Simulation summary

* tetragonal yttrium oxyfluoride: GW (G0W0@PBE) computed band gap 6.80 eV; vs measured: YOF (R-3m): band gap = 7.2 eV (powder)